DFT results

MgPbSi2Sb4 (space group I-4) / DFT-r2SCAN (remark: doubtful: it relaxed to a cell whose proportions differ from the given one's by over 8%) / volume 31.7 Å³/atom
TaRh (space group P4/mmm) / DFT-r2SCAN / volume 15.6 Å³/atom
LiYI4 (space group C2/m) / r2SCAN+D3(BJ) / volume 37.0 Å³/atom
NOIF4 (space group I4cm), under an applied pressure of 3 GPa / PET-OMAD-S+D3(BJ) (machine-learned potential) / volume 14.2 Å³/atom
HfZrCS (space group R3m) / DFT-PBEsol / volume 14.7 Å³/atom
Zn4N2BrI (space group R-3m) / PET-MAD-S 1.6 (machine-learned potential) / volume 15.5 Å³/atom
B2 BaTe, under an applied pressure of 3 GPa / PBEsol+D3(BJ) / volume 32.7 Å³/atom [observed: BaTe (Fm-3m) at ambient pressure: volume = 42.62 Å³/atom (diffraction)]
Ba2SrO3 (space group P-3m1) / DFT (LDA) / volume 18.9 Å³/atom